DFT results

| Formula | Symmetry | Method | Result | experiment |
|---|---|---|---|---|
| rock-salt magnesium sulphide | - | hybrid DFT (HSE06) | calculated minimum direct band gap 4.82 eV | - |
| O8 Sn7 | F-43m, cubic | hybrid DFT (HSE06) | calculated minimum direct band gap 2.56 eV | - |
| F4 Pb2 Te1 Zn1 | Pmn2_1, orthorhombic | hybrid DFT (HSE06) | calculated minimum direct band gap 2.79 eV; calculated energy gap including spin-orbit interaction 2.35 eV | - |
| BiCuW2O8 | P2/c | hybrid DFT (HSE06) | calculated minimum direct band gap 2.39 eV; density ρ 8.15 g/cm³ | BiCuW2O8 (triclinic, P-1): smallest direct gap = 1.97 eV (powder, steady-state photoluminescence) |